Computed values

formula  space group  method  calculated band gap [eV]  measured
C16H12N2S4  No. 2  r2SCAN+rVV10  2.83  -
Cs4MnS4  No. 137  HSE06  0.95  -
AgCa2CoF8  No. 65  r2SCAN+U  0.00  -
CoSb2O6 (cobalt antimonate)  No. 150  HSE06  1.00  CoSb2O6 (P42/mnm): optical gap 1.82 eV (powder, UV-visible spectroscopy)
MgP4 (magnesium tetraphosphide)  No. 92  HSE06  2.12  -
C15H14O4  No. 2  HSE06  4.02  -
Cl6HgTl2V  No. 87  HSE06  1.81  -
LaNiN3  Cmmm  HSE06  0.00  -